Experiment gives Li2GeO3 (Cmc21) a volume of 10.66 Å³/atom (diffraction).
Q: What does AM05 give for Li2GeO3 (Cmc21)?
A: The volume per atom is 10.8 A^3/atom.

Experimentally, CaC2 (P-1) has a volume of 16.32 Å³/atom (diffraction).
Q: What does PBE0 give for calcium acetylide (CaC₂) (I4/mmm, #139)?
A: The volume per atom is 16.0 A^3/atom.

In experiments on CsPbCl3 (Pm-3m), the volume is 35.22 Å³/atom (diffraction).
Q: What does AFQMC give for cubic perovskite cesium lead trichloride (r2SCAN+rVV10 optimized structure) (remark: in a supercell of 5 atoms, carried to the infinite crystal by the RPA)?
A: The volume per atom is 35.1 A^3/atom.

When HoPO4 (I41/amd) is measured, the volume is 11.86 Å³/atom (diffraction).
Q: What does optB88-vdW give for holmium orthophosphate (HoPO₄) (I4₁/amd, #141)?
A: The volume per atom is 11.9 A^3/atom.

Task: estimate the RPBE result for hexagonal chromium monohydride (P6₃/mmc, #194).
Answer: volume per atom 6.8 A^3/atom

As measured, ThSi2 (P6/mmm) has a volume of 20.38 Å³/atom (diffraction).
Task: estimate the DFT (PBEsol) result for thorium disilicide (ThSi₂) (P6/mmm, #191).
Answer: volume per atom 19.9 A^3/atom

Experimentally, Be4B (P4/nmm) has a volume of 8.00 Å³/atom (diffraction).
Q: What does RPBE give for Be4B (P4/nmm)?
A: The volume per atom is 8.0 A^3/atom.

Q: What does r2SCAN0 give for inverse spinel copper(II) ferrite (Imma, #74)?
A: The volume per atom is 10.4 A^3/atom.

Q: What does HSE06+D3 give for YNiGe₃ (Cmmm, #65)?
A: The volume per atom is 17.0 A^3/atom.

As measured, BaCO3 (Pnma) has a volume of 15.19 Å³/atom (diffraction).
Q: What does r2SCAN+D3 give for witherite (BaCO3) (Pnma)?
A: The volume per atom is 15.1 A^3/atom.

In experiments on NbN (Fm-3m), the volume is 10.47 Å³/atom (diffraction).
Task: estimate the DFT-LDA result for NbN (Fm-3m).
Answer: volume per atom 10.3 A^3/atom

Experimentally, Ag2Mo2O7 (P-1) has a volume of 13.36 Å³/atom (diffraction).
Q: What does PBE0 give for Ag2Mo2O7 (P-1) (remark: it relaxed far from the starting structure)?
A: The volume per atom is 14.3 A^3/atom.

Q: What does DFT (PBE) give for 1T-zirconium diselenide (P3̄m1, #164)?
A: The volume per atom is 28.7 A^3/atom.

When GaS (P63/mmc) is measured, the volume is 21.57 Å³/atom (diffraction).
Q: What does PET-MAD (a learned potential that was trained on r2SCAN), at its own relaxed structure and not DFT's give for β-gallium(II) sulfide (P6₃/mmc, #194)?
A: The volume per atom is 22.2 A^3/atom.

In the lab, ThS2 (Pnma) shows a volume of 22.29 Å³/atom (diffraction).
Q: What does vdW-DF2 give for PbCl2-type thorium(IV) sulfide?
A: The volume per atom is 24.5 A^3/atom.

When KBO2 (R-3c) is measured, the volume is 14.37 Å³/atom (diffraction).
Q: What does DFT (PBE) give for potassium metaborate (KBO₂) (R3̄c, #167)?
A: The volume per atom is 15.1 A^3/atom.

Measurements on AsI3 (R-3) find a volume of 40.19 Å³/atom (diffraction).
Q: What does DFT-LDA give for arsenic(III) iodide (AsI₃) (R3̄, #148) (remark: it relaxed far from the starting structure)?
A: The volume per atom is 34.1 A^3/atom.

Task: estimate the r2SCAN meta-GGA result for SrMn₂As₂ (P3̄m1, #164).
Answer: volume per atom 23.2 A^3/atom

Measurements on GeS2 (P21/c) find a volume of 25.78 Å³/atom (diffraction).
Q: What does r2SCAN meta-GGA give for layered monoclinic germanium(IV) sulfide?
A: The volume per atom is 28.0 A^3/atom.

Task: estimate the BEEF-vdW result for CaZn2 (Imma).
Answer: volume per atom 22.0 A^3/atom

Task: estimate the LAK result for cubic perovskite potassium nickel trifluoride.
Answer: volume per atom 13.0 A^3/atom

When KSi2P3 (C2/c) is measured, the volume is 22.44 Å³/atom (296 K, diffraction).
Q: What does BEEF-vdW give for KSi₂P₃ (C2/c, #15)?
A: The volume per atom is 23.1 A^3/atom.

Task: estimate the MS2 result for Laves phase RbBi₂.
Answer: volume per atom 35.7 A^3/atom

Task: estimate the revTPSS result for calcium zinc oxysulfide (CaZnOS) (P6₃mc, #186).
Answer: volume per atom 17.4 A^3/atom